CaMgLa2 (space group Fm-3m) | r2SCAN | enthalpy of formation: 0.01 eV per atom
La-Ni-Bi compound LaNiBi₂ (space group P4/nmm), at the lattice parameters of LaPdBi₂ | r2SCAN | DOS within ~0.2 eV of EF: 0.685 states/eV per atom
magnesium cadmium oxide (MgCd₄O₅) (space group I-4), -2.25% [001] uniaxial strain | r2SCAN | ΔE vs. the undeformed cell: 0.634 meV/atom | axial stress under uniaxial loading (tensile positive): -0.550 GPa
scandium indium selenide (Sc₂InSe) (space group R3m) | PBEsol | volume: 21.8 Å³/atom
W2B (space group I4/mcm), +0.75% biaxial strain in the (110) plane | WC | DOS within ~0.2 eV of EF: 0.579 states/eV per atom
CaHgAsCl (space group R-3m) | r2SCAN | calculated energy gap: 0.19 eV
yttrium magnesium platinum antimonide (Y₃MgPt₄Sb₄) (space group P-43m) | HSE06 (remark: doubtful: it includes the strain energy of another functional's geometry) | enthalpy of formation: -1.28 eV per atom
Fe2RuZn3 (space group P4/mmm), on the lattice of Fe2RuAl3 | PBEsol+DMFT | max. long-lived d moment (PM state): 1.817 μB | largest equal-time local magnetic moment of any d shell: 2.267 μB | quasiparticle mass enhancement 1/Z: 3.681
yttrium nickel germanide (Y₂NiGe) (space group Amm2) | PET-OMat-S (machine-learned potential) | volume: 21.7 Å³/atom
CsNaHgS2 (space group I-4m2) | TASK | hole effective mass (harmonic mean over directions): 0.928 m_0
B2 FeSi, +2% (111) biaxial strain | r2SCAN | length of lattice vector a: 2.748 Å | mass density: 6.720 g/cm³ | mean nearest-neighbor separation: 2.323 Å | shortest bond length from Si to its first coordination sphere: 2.323 Å | distance from Si to its farthest first-shell neighbor: 2.399 Å | out-of-plane strain normal to (111): -1.633 %; vs experimental value: FeSi (Pm-3m): a = 2.77 Å (film, X-ray diffraction); unstrained FeSi (P213): density 6.1 g/cm³ (300 K)
ZrZnSb2 (space group Amm2) | SCAN | DOS within ~0.2 eV of EF: 0.550 states/eV per atom
lithium lanthanum aluminum oxide (Li₂LaAlO₄) (space group I-42m), +1.6% (110) biaxial strain | optB88-vdW | volume: 11.7 Å³/atom
Cu-Al compound CuAl (space group P6/mmm) | HSE06 | calculated energy gap: 0.00 eV; vs experimental value: CuAl (body-centered orthorhombic): band gap 0 eV (metallic, no gap)
RbLiCdF6 (space group P312) | WC (remark: doubtful: a missing or small moment may come from starting with too little spin, or none) | lowest q = 0 optical phonon frequency ν_opt (minus sign if imaginary): 49.02 cm⁻¹
scandium silver fluoride (ScAgF₄) (space group P4/mmm) | PBEsol | static dielectric constant: 14.9
Rh-Zn-Cu compound RhZnCu₄ (space group F-43m), at the lattice parameters of RhAuCu₄ | HISS | DOS within ~0.2 eV of EF: 0.341 states/eV per atom
cadmium lead oxide (CdPbO₃) (space group R-3) | HISS+SOC | volume: 13.6 Å³/atom
Sr-Cu compound SrCu (space group R-3m), -3% strain along the [0001] axis, no transverse cell relaxation | SevenNet-l3i5 (machine-learned potential) | ΔE vs. the undeformed cell: 2.952 meV/atom | axial stress under uniaxial loading (tensile positive): -1.007 GPa
tungsten tantalum carbide (W₃Ta₂C₅) (space group P-6m2), at the lattice parameters of W₃Mo₂C₅ | LDA | DOS within ~0.2 eV of EF: 0.400 states/eV per atom
indium scandium gold silicide (InScAu₂Si₂) (space group P-6m2) | HSE06 (remark: without LO-TO splitting) | maximum zone-center phonon frequency (no LO-TO splitting): 315 cm⁻¹
Co2N (space group Pnnm), +3.6% shear strain between [001] and [100] | PET-OMAD-S (machine-learned potential) (remark: without LO-TO splitting) | maximum zone-center phonon frequency (no LO-TO splitting): 653 cm⁻¹
Ir₃Pd₃Ge₂Si (space group P-6) | r2SCAN | enthalpy of formation: -0.35 eV per atom
δ-AuSn (space group P6₃/mmc), +3% strain along the [1-100] axis, no transverse cell relaxation | TM | DOS within ~0.2 eV of EF: 0.343 states/eV per atom | average band velocity magnitude at EF: 11.20 10⁵ m/s | ΔE vs. the undeformed cell: 5.629 meV/atom | axial stress under uniaxial loading (tensile positive): 3.423 GPa